When monoclinic TiNbCoSi2 in C2/m is calculated with PET-OMat-S (machine-learned potential), the Hill shear modulus is 96.96 GPa, the isotropic Young's modulus in the Voigt–Reuss–Hill (VRH) scheme is 247.6 GPa, the highest zone-center phonon frequency of the computed cell is 459.7 1/cm, the ν_H is 0.277, the polycrystalline P-wave velocity is 7.205 km/s and the isotropic aggregate V_S is 4.003 km/s.

We ran DFT-r2SCAN on orthorhombic Ti3Co8Al in Pmmm (remark: doubtful: it relaxed to a cell whose proportions differ from the given one's by over 8%) and found that its calculated bandgap is 0.00 eV.

We ran vdW-DF3-opt1 on the (110) surface of tetragonal Ta4Ru5Zn in P4/mmm (8.9 Å thin film) and found that its work function is 4.81 eV.

When rhombohedral GaAl3BAs5 in R3m is calculated with DFT-PBEsol, the bulk modulus B is 77 GPa.

We ran AM05 on the (110) surface of VPt4 in I4/m (4.3 Å film) (remark: doubtful: it includes the strain energy of another functional's geometry) and found that its E_surf is 2.79 J/m².

When SrRuO3 (Pnma) is measured, the ordered moment is 1.4 μB (for Ru, at a low temperature, by neutron diffraction, on a powder), the Poisson's ratio is 0.343 (polycrystal, 97% dense, ultrasonic pulse-echo), the longitudinal speed of sound is 6.312 km/s (polycrystal, 295 K, experimental column of Table IV) and the transverse speed of sound is 3.083 km/s (polycrystal, 295 K, experimental column of Table IV). When SrRuO3 (orthorhombic distorted perovskite, Pnma) is measured, the Debye temperature is 368 K (ceramic, calorimetric, thermal relaxation calorimetry). When cubic SrRuO3 in Pm-3m is calculated with DFT-HSE06, the C44 is 79.80 GPa, the maximum spin magnetic moment on a single atom is 1.244 μB, the ν_H is 0.291, the polycrystalline P-wave velocity is 7.120 km/s, the isotropic aggregate V_S is 3.864 km/s and the elastic-constant Debye temperature T_D is 560.4 K.

When the (001) surface of VFePt2 in Pmmn (9.4 Å film) is calculated with DFT-r2SCAN (remark: doubtful), the E_surf is 1.88 J/m².

When Y replacing La (YLa) in cubic LaCu4In in F-43m (25% Y substitution) is calculated with DFT-PBEsol, the calculated occupied-unoccupied gap is 0.000 eV.

When the (11-20) surface of trigonal BaSrZn2SiSn in P3m1 (4.4 Å thin film) is calculated with r²SCAN+SOC (remark: doubtful: it includes the strain energy of another functional's geometry), the E_surf is 0.74 J/m².

We ran B3LYP on rhombohedral In8As3Sb5 in R3m and found that its calculated largest gap near E_F is 0.347 eV and its calculated occupied-unoccupied gap is 0.347 eV.

We ran DFT-HSE06 on neutral interstitial O (O_i) in orthorhombic CrAu5 in Cmmm (24-atom supercell) (remark: doubtful: the result may owe much to the strain of another method's geometry) and found that its cell spin magnetic moment is 0.944 μB.

When Al replacing Si (AlSi) (site 1 of 2) in trigonal Ta2MoSi2C5 in P3m1 (1 out of 8) is calculated with PET-OMAD-S (machine-learned potential), the substitution energy E_sub is -0.02 eV.

When Ti6RhCu in Fmmm is calculated with DFT-r2SCAN, the a-axis length is 6.057 Å, the length of lattice vector b is 6.059 Å and the lattice constant c is 13.69 Å.

When CsCdInP2 in C2/m is calculated with sX-LDA, the calculated bandgap is 0.82 eV.

We ran DFT-r2SCAN on a neutral Co vacancy (VCo) in cubic TiRhCo4 in F-43m (24-atom supercell, elemental reference states) (remark: doubtful) and found that its defect formation energy is 1.40 eV.

We ran r²SCAN+D3(BJ)-ATM on Ti substituting for Zr (site 4 of 4) in Zr5Te6 in P-3m1 (1 in 15) and found that its density of states within about 0.4 eV of the Fermi energy is 0.564 states/eV per atom.

When orthorhombic CdHg2S2Se in Cmc21 is calculated with DFT-r2SCAN (remark: doubtful: the gap is so narrow that the bands may be inverted), the CBM effective mass is 0.04 m₀.

When a neutral Ni vacancy (site 5 of 5) in MnNi14As in P4/mmm (32-atom cell) is calculated with BEEF-vdW, the density of states within about 0.4 eV of the Fermi energy is 1.310 states/eV per atom, the spin polarisation of the electronic states near the Fermi level is -45.46 %, the cell spin magnetic moment is 19.8 μB and the maximum spin magnetic moment on a single atom is 3.427 μB.

We ran DFT-r2SCAN on the (10-10) surface of hexagonal AlTiSiN in P63mc (4.9 Å thin film) (remark: doubtful: the cells may differ in a second way, such as a distortion that only some of them made, so their differences needn't come from the stated change) and found that its average nearest-neighbour interatomic distance is 2.092 Å and its smallest interatomic separation is 1.807 Å.

When PdNi3In6 in P3m1 is calculated with SevenNet-0 (machine-learned potential), the lowest optical phonon frequency at Γ (imaginary shown as negative) is 39.94 1/cm.

When tetragonal TiAu2Al in P4/mmm is calculated with DFT-r2SCAN, the magnetic moment per atom is 0.28 μ_B/atom.

We ran DFT-PBEsol on the (11-20) surface of rhombohedral SrNiF6 in R-3m (3.6 Å thin film) and found that its valence band maximum below the vacuum level is 8.37 eV.

Experimentally, bulk AlSb (zincblende, F-43m) has a band gap of 1.58 eV (300 K). We ran WC on the (010) surface of monoclinic AlSb in Cm (9.6 Å thin film) and found that its calculated bandgap is 0.00 eV.

We ran DFT (LDA) on a (101)-oriented film of Zr5Ga3 (≈7-Å-thick layer) and found that its work function is 4.01 eV.